Simulation summary

According to PBE, tetragonal Cd2SeS in P-4m2 (+2% uniaxial strain along [100]) has a mean electron effective mass of 0.09 electron masses.
According to LDA, h-boron nitride (+2.4% uniaxial strain along [11-20]) has a calculated smallest direct gap of 3.265 eV. When BN (hexagonal (layered), P63/mmc) is measured, the smallest direct gap is 6.42 eV (film, 300 K, photocurrent excitation spectroscopy).
At the PBE level, rhombohedral Al4P3As in R3m (+2.25% shear strain between [1-100] and [0001]) shows a mean distance to the nearest neighbour of 2.392 Å, a shortest distance from Al to its first shell of neighbours of 2.384 Å and a longest distance from Al to its first shell of neighbours of 2.475 Å.
At the PBE+U level, tetragonal EuLa2Te4 in I-42d shows a net magnetic moment of 1.00 μB per atom.
At the revPBE level, GaB2As3 in Imm2 (-0.5% biaxial strain in the (001) plane) shows a hole mass (harmonic mean over directions) of 0.203 m_e, an energy relative to the unstrained cell of 0.536 meV/atom and a mean in-plane stress, positive in tension of -1.009 GPa.
At the vdW-DF-cx level, tetragonal AlCu in P4/mmm (+0.75% biaxial strain in the (001) plane) shows a density of states within about 0.2 eV of the Fermi level of 0.317 states/eV per atom, a mean Fermi velocity of 9.492 10⁵ m/s, an energy relative to the unstrained cell of 0.639 meV/atom and a mean in-plane stress, positive in tension of 0.987 GPa.
At the PET-MAD-S 1.6+D3(BJ) (machine-learned potential) level, TiZrS4 in P3m1 (-1.5% uniaxial strain along [11-20]) shows a volume of 21.0 Å³ per atom.
According to r2SCAN, monoclinic SnSiO4 in P2 (+1.6% biaxial strain in the (010) plane) has a hole mass (harmonic mean over directions) of 5.131 m_e.
At the SCAN level, monoclinic Rb2TaNbO6 in Pm (remark: doubtful: it includes the strain energy of another functional's geometry) shows a formation energy of -2.75 eV per atom.
According to HSE06@PBE, β-Y2Si2O7 in C2/m (-2% biaxial strain in the (100) plane) has a calculated band gap of 6.54 eV.
At the PBE+U level, cubic EuPdSi in P213 shows a net magnetic moment of 0.00 μB per atom.
According to PBE, Mo4Cr4CN7 in P3m1 (+2.4% biaxial strain in the (0001) plane) (remark: doubtful) has a lattice constant a of 2.851 Å, a lattice constant c of 21.53 Å, a density of 7.691 g/cm³, a mean distance to the nearest neighbour of 2.102 Å, a shortest distance from Cr to its first shell of neighbours of 2.061 Å and a longest distance from Cr to its first shell of neighbours of 2.084 Å.